## Li₂TaAsO₆ (No. 146)
vdW-DF results
computed lowest direct band-gap energy E_dir: 3.236 eV

## pyrochlore La₂Ti₂O₇ (No. 227), +1% strain applied along the [110] axis
hybrid DFT (HSE06) results
computed lowest direct band-gap energy E_dir: 4.279 eV
observed: unstrained La2Ti2O7 (monoclinic perovskite, P21): band gap = 3.8 eV

## molybdenum sulfide (MoS₂), 2D slab, isotropic in-plane strain of +1.5%
DFT-PBEsol results
computed lowest direct band-gap energy E_dir: 1.622 eV

## ordered W₀.₅Mo₀.₅Se₂ (No. 187)
r2SCAN+rVV10 results
computed lowest direct band-gap energy E_dir: 1.358 eV
observed: W0.5Mo0.5Se2 (alloy, P63/mmc): smallest direct gap = 1.6 eV (80 K, reflectance)